At the r²SCAN level, orthorhombic KNa2Cl3 (space group Immm) (remark: without LO-TO splitting) shows a highest Γ-point phonon frequency of 222 cm^-1.
At the GGA-PBEsol level, trigonal lanthanum lutetium oxide (space group P3m1) (ε_biax = +0.75% in the (0001) plane) (remark: without LO-TO splitting) shows a highest Γ-point phonon frequency of 529 cm^-1.
At the PET-OMat-S+D3(BJ) (machine-learned potential) level, tetragonal Na2Zn2O3 (space group P4_32_12) (ε_biax = +1% in the (100) plane) shows a volume of 13 A^3/atom. Experiment gives unstrained Na2Zn2O3 (P21/c) a volume of 12.91 Å³/atom (diffraction).
At the GW (G0W0 from PBE) level, wurtzite GaN (space group P63mc) shows a calculated band gap of 2.9 eV. Experimentally, it has a band gap of 3.4 eV (wurtzite, at Γ).
At the PET-MAD-S 1.6 (machine-learned potential) level, tetragonal copper(II) sulphide (space group P4_2/mmc) (remark: without LO-TO splitting) shows a highest Γ-point phonon frequency of 371 cm^-1. In the lab, CuS (P63/mmc) shows a highest zone-centre phonon of 475 cm⁻¹ (film, Raman spectroscopy).
At the GGA-PBE level, NiHI (space group P63/mmc) (+0.75% uniaxial strain along [0001]) shows a lattice parameter along the a axis of 4.399 Å, a lattice constant c of 6.506 Å, a mass per unit volume of 5.685 g/cm^3, a mean nearest-neighbour distance of 1.931 Å, a minimum distance from H to its nearest neighbors of 1.626 Å and a d_max from H to its first coordination shell of 1.626 Å.
According to GFN1-xTB (tight binding), rock-salt titanium(IV) carbide (pressure: 5 GPa) (remark: without LO-TO splitting) has a highest Γ-point phonon frequency of 399 cm^-1.
According to MACE-MPA-0 (machine-learned potential), tetragonal ordered Ba0.5Ca0.5TiO3 (space group P4mm) has a volume of 13 A^3/atom.
At the GGA-PBE level, monoclinic GeSiCSn (space group Cm) shows a minimum distance from Ge to its nearest neighbors of 2.324 Å and a d_max from Ge to its first coordination shell of 2.703 Å.
According to PET-MAD-S 1.6 (machine-learned potential), tetragonal CuIn2AsS2 (space group I-4m2) has a lowest q = 0 optical phonon frequency ν_opt (minus sign if imaginary) of 50.89 cm^-1.
At the GGA-PBEsol level, monoclinic Sr3Si2Sb4 (space group C2/c) shows a lowest q = 0 optical phonon frequency ν_opt (minus sign if imaginary) of 31.84 cm^-1.
At the LDA level, trigonal Ge2SbGaTe5 (space group P3m1) shows a D(E) averaged from about 0.2 eV below to about 0.2 eV above E_F of 0.300 states/eV per atom.
At the GGA-PBEsol level, Mn5O8 (space group C2/m) (remark: doubtful: this method may have relaxed the cell to another structure than the given one) shows a net magnetization of 0.1 μB/atom.
According to GGA-PBE, orthorhombic RuCuGa4 (space group Pmmm) (ε_biax = -0.75% in the (001) plane) has a D(E) averaged from about 0.2 eV below to about 0.2 eV above E_F of 0.346 states/eV per atom.
According to PET-OMat-S (machine-learned potential), monoclinic CuAuAg6In4 (space group Cm) has a B_0 of 73 GPa.
At the SCAN level, rhombohedral ordered Ga0.2Al0.8P0.4Sb0.6 (space group R3m) (ε_biax = -2.25% in the (10-10) plane) (remark: doubtful: the gap is so narrow that the bands may be crossed or inverted) shows a calculated smallest valence-to-conduction band gap at the same k-point of 0.299 eV.